## alpha-VAg3O4
vdW-DF-cx results
mean atomic volume: 14.1 A^3/atom
lab value: volume = 14.55 Å³/atom (153 K, diffraction)

## normal spinel Fe2ZnO4
PBE+D3 results
remark: in its own antiferromagnetic order
net spin moment: 0.00 Bohr magnetons per atom

## rutile SnO2
GGA-PBEsol results
bulk modulus B: 191 GPa
lab value: bulk modulus = 200 GPa (cassiterite, isothermal)

## Na2Ti3O7 (P21/m)
MS2 results
ΔHf: -2.88 eV atom⁻¹
lab value: formation enthalpy = -3489.5 kJ/mol (298 K)

## full-Heusler TiRu2Si
B3LYP results
mean atomic volume: 13.5 A^3/atom

## Heusler-type Mn3Si
vdW-DF3-opt2 results
spin moment at the Mn site: 2.02 μ_B
lab value: ordered moment = 1.7 μB (DO3, for Mn, B site, neutron diffraction)

## VInO4-III
r2SCAN0 results
calculated energy gap: 6.01 eV

## tetradymite-type Sb2Te2Se
OFR2 results
longitudinal velocity of sound: 2.92 km/s
vT: 1.71 km/s
Debye characteristic temperature: 172 K

## Cr3C2 (Pnma)
r2SCAN+D4 results
remark: in its own antiferromagnetic order
net spin moment: 0.00 Bohr magnetons per atom

## PbCl2-type BaI2
B3LYP results
unit cell dimension a: 9.097 angstrom
lattice parameter b: 5.607 angstrom
c-axis lattice parameter: 11.184 angstrom
lab value: a = 8.922, b = 5.304, c = 10.695 Å (quoted from Brackett et al., on the paper's own axes)

## pyrite-type PtSb2 (Pa-3)
GGA-PBEsol results
longitudinal velocity of sound: 4.36 km/s
vT: 2.42 km/s
Debye characteristic temperature: 282 K
lab value: Debye temperature = 330 K (pyrite, single crystal, 0 K, calorimetric, approximate)

## Th2Cu3K3S7 (Cmcm)
B3LYP results
mean atomic volume: 25.3 A^3/atom
lab value: Th2Cu3K3S7 (Pbcn): volume = 23.32 Å³/atom (273 K, diffraction)

## CsCuZrS3 (Cmcm)
r2SCANh results
mean atomic volume: 24.1 A^3/atom

## CrC6O6 (Pnma)
r²SCAN results
unit cell dimension a: 11.619 angstrom
lattice parameter b: 11.035 angstrom
c-axis lattice parameter: 6.284 angstrom
lab value: a = 11.769, b = 11.092, c = 6.332 Å (diffraction, on the paper's own axes)

## Bi2Ge3O9 (P6_3/m)
revPBE results
bulk modulus B: 24 GPa

## RbPSe6 (Pca21)
AM05 results
unit cell dimension a: 12.270 angstrom
lattice parameter b: 7.012 angstrom
c-axis lattice parameter: 11.479 angstrom
lab value: a = 11.776, b = 6.858, c = 11.46 Å (293 K, diffraction, on the paper's own axes)

## spinel Sc2ZnS4
vdW-DF3-opt2 results
unit cell dimension a: 10.453 angstrom
lab value: a = 10.483 Å (spinel)

## wolframite-type WMnO4
r²SCAN results
mean atomic volume: 11.4 A^3/atom
lab value: volume = 11.58 Å³/atom (diffraction)

## B2 RuTi (Pm-3m)
AM05 results
mean atomic volume: 14.1 A^3/atom
lab value: volume = 14.47 Å³/atom (diffraction)

## rock-salt ScN (Fm-3m)
vdW-DF-cx results
mean atomic volume: 11.2 A^3/atom
lab value: volume = 10.94 Å³/atom (diffraction)

## Sn2Rh (I4/mcm)
revPBE+D3 results
mean atomic volume: 19.2 A^3/atom
lab value: volume = 19.37 Å³/atom (diffraction)

## AlGdO3 perovskite (Pnma)
r²SCAN results
C33: 396 GPa
C44: 147 GPa
C66: 160 GPa

## MnKCs2F6 (Fm-3m)
r2SCAN0 results
spin moment at the Mn site: 3.32 μ_B

## SmCsGeSe4 (P2_12_12_1)
BEEF-vdW results
mean atomic volume: 33.6 A^3/atom
lab value: volume = 31.04 Å³/atom (298 K, diffraction)